Compound  Space group  System  Theory  Result  experiment
Li₃Ti₃Ir₃SnSi₂  Imm2, #44  biaxial ε∥ = +2.25%, (100) plane  HLE17  calculated direct band gap 1.033 eV  -
Ga3AlPN3  Pm  -  r2SCAN meta-GGA  calculated direct band gap 0.257 eV  -
ordered BeHgS₀.₅Te₁.₅  Pmm2, #25  -3% biaxial strain in (001), no Poisson relaxation  HSE06 hybrid DFT  calculated direct band gap 1.010 eV; E_strained − E_unstrained 18.38 meV per atom; average in-plane normal stress (+ tensile, − compressive) -4.030 GPa  -
HfTi₂GeO₈  Cmm2, #35  -  r²SCAN+D3(BJ)  calculated direct band gap 2.108 eV  -
ordered In₀.₅Al₀.₅N  P3m1, #156  biaxial ε∥ = +1%, (112̄0) plane  evGW0@r²SCAN  calculated direct band gap 1.984 eV  In0.5Al0.5N (alloy, wurtzite, P63mc): optical gap 2.56 eV (film, sputtered on sapphire, degenerate n-type 10^20-10^21 cm-3, Burstein-Moss shifted)
ordered Sc₀.₅In₀.₂₅Ga₀.₂₅N  P2/m, #10  -  HSE06 hybrid DFT  calculated direct band gap 3.052 eV  -
LiBaScP₂  I4̄m2, #119  -  r²SCAN0  calculated direct band gap 2.548 eV  -
KAlSiO4  I-4  +3.6% biaxial strain in the (110) plane, other dimensions held  HISS  calculated direct band gap 6.890 eV  -
Sn3O4  P21/c  -  HSE06 hybrid DFT  calculated direct band gap 2.761 eV  -
wurtzite AlN  P63mc  -1.5% biaxial strain in the (11-20) plane  HSE06 hybrid DFT  calculated direct band gap 5.734 eV  unstrained AlN (2H, P63mc): band gap 6.2 eV (direct)
germanium dichloride (GeCl₂)  P2₁2₁2₁, #19  -  HSE06 hybrid DFT  calculated direct band gap 3.401 eV  -
La2ZnHfO6  R-3  on the lattice of La2ZnPtO6  HSE06 hybrid DFT  calculated direct band gap 5.905 eV  -
InAl3AsSb3  Cm  -  r²SCAN+D3(BJ)  calculated direct band gap 0.793 eV  -
YInAl2N4  I-4  -  r2SCAN meta-GGA  calculated direct band gap 2.634 eV  -
AgCuCdSiSe4  I-4  -  HSE06 hybrid DFT  calculated direct band gap 1.426 eV; mh* (harmonic average over directions) 0.358 mₑ  -
LiMgSeI  R3m  -  HSE06 hybrid DFT  calculated direct band gap 3.981 eV; mh* (harmonic average over directions) 0.662 mₑ  -
ordered BeSn₀.₅Si₀.₅As₂  I4̄, #82  biaxial ε∥ = +1.6%, (110) plane  HISS  calculated direct band gap 1.837 eV; E_strained − E_unstrained 5.943 meV per atom; average in-plane normal stress (+ tensile, − compressive) 2.875 GPa  -
ordered ZnS₀.₆Se₀.₂Te₀.₂  R3m, #160  -  r2SCAN meta-GGA  calculated direct band gap 0.748 eV  -
Sn6Si3Ge  R3m  at 1.5 GPa  PBE0  calculated direct band gap 0.858 eV  -
SnPbAuBr₇  P1, #1  -  vdW-DF-cx  calculated direct band gap 1.149 eV  -
HfIrBi  F4̄3m, #216  at the lattice parameters of HfCoBi  sX-LDA  calculated direct band gap 1.098 eV  -
Li₂ZnGeS₂Se₂  C2, #5  -  r2SCAN meta-GGA  calculated direct band gap 2.147 eV  -
barium zinc tungstate (Ba₂ZnWO₆)  Fm3̄m, #225  biaxial ε∥ = +1.2%, (110) plane  DD-RSH-CAM  calculated direct band gap 5.649 eV  -
Sc₂InN₃  I4/mmm, #139  -  GW (G0W0@HSE06)  calculated direct band gap 1.731 eV  -
CdSnSeO₆  P312, #149  -  r2SCAN meta-GGA  calculated direct band gap 2.027 eV  -
SrPdH4  Immm  +4.5% shear strain between [001] and [100]  GW (G0W0@PBEsol)  calculated direct band gap 3.071 eV  -
Cs2KRbPt2C4  Cm  -3% biaxial strain in the (010) plane  SCAN0  calculated direct band gap 2.328 eV  -
palmierite-type barium orthovanadate  -  uniaxial [11̄00] strain of +0.75%  DFT-LDA  calculated direct band gap 3.880 eV  unstrained Ba3V2O8 (R-3m): band gap 3.8 eV (powder, diffuse reflectance)
ordered Ba₀.₅Ca₀.₅Te  R3m, #160  -  MGGAC  calculated direct band gap 2.858 eV  -
cuprous oxide (Cu₂O)  Pn3̄m, #224  biaxial ε∥ = +3%, (111) plane  HSE06 hybrid DFT  calculated direct band gap 1.949 eV  unstrained Cu2O (cuprite, Pn-3m): band gap 2.17 eV
Ag2HgSnS3Se  Cm  -2% uniaxial strain along [010]  PBE0-1/3  calculated direct band gap 2.010 eV  -
SrHSI  P6₃mc, #186  at the lattice parameters of SrHSBr  r2SCAN meta-GGA  calculated direct band gap 4.323 eV  -